Calculated properties

rhombohedral CoNi2Cu2 (space group R3m), (0001) biaxial strain, ε = +0.75%; GGA-PBEsol; average volume per atom 10.8 Å^3/atom
tetragonal Mg2Zn3O5 (space group I-4m2), 12 GPa; LDA; average volume per atom 10.8 Å^3/atom
rhombohedral CsCdAs3O6 (space group R3); LDA (remark: doubtful: it includes the strain energy of another functional's geometry); formation energy -1.42 eV per atom
orthorhombic Er2Ni3Sn5 (space group Ibam); GGA-PBE; formation energy -0.41 eV per atom
orthorhombic AuAg3Sn4 (space group Pmma); LDA; density of states N(E) averaged over approximately EF ± 0.4 eV 0.363 states/eV per atom
cubic potassium metatantalate (space group Pm-3m), (001) biaxial strain, ε = +0.8%; GGA-PBEsol; average volume per atom 12.9 Å^3/atom [expt.: unstrained KTaO3 (Pm-3m): volume = 12.69 Å³/atom (298 K, diffraction)]
BiSb5Se9, atomically thin sheet; HSE06@PBE; electron affinity 4.64 eV
B6N5As (space group Cm), at 4 GPa; GGA-PBEsol; calculated direct band gap 0.975 eV
orthorhombic PtNiCu2Al4 (space group Pmm2); PET-OMat-S (machine-learned potential); lowest optical-branch frequency at the BZ center (negative for an imaginary mode) 63.73 cm⁻¹
tetragonal CsKPb2Cl6 (space group P4/mmm), lattice parameters set to CsKSn2Cl6 values; HSE06@PBE; calculated VBM–CBM gap 2.20 eV
tetragonal Ba3ZrTi2O9 (space group P4mm), 5 GPa; GGA-PBEsol; unit-cell edge length a 4.021 angstrom; c-axis lattice parameter 11.98 angstrom; ρ_calc 6.369 g/cm³; average nearest-neighbour interatomic distance 2.135 angstrom; shortest O nearest-neighbour distance 1.896 angstrom; longest O–neighbour distance in the first coordination sphere 2.087 angstrom
orthorhombic Ga4O4TeSe (space group Cmmm); r²SCAN; calculated VBM–CBM gap 0.00 eV
orthorhombic TaTi2VO8 (space group Pmmm); BLYP; density of states N(E) averaged over approximately EF ± 0.4 eV 0.397 states/eV per atom; spin polarization near the Fermi level 66.10 %; maximum spin magnetic moment on a single atom 1.473 μB
rhombohedral Mg2TiZrO6 (space group R3); GGA-PBEsol (remark: doubtful); hole effective mass mh* harmonically averaged over directions 2.671 m_e
monoclinic In2Al3B3N8 (space group Pm); r²SCAN; unit-cell edge length a 5.387 angstrom; b-axis length 2.981 angstrom; c-axis lattice parameter 9.659 angstrom; ρ_calc 4.872 g/cm³; average nearest-neighbour interatomic distance 1.729 angstrom; cell angle beta (conventional cell) 90.12 °
CuPt-ordered InGaSb2, ε_[11-20] = -2%, uniaxial; AM05 (remark: doubtful: it includes the strain energy of another functional's geometry); strain-induced change in total energy 3.421 meV per atom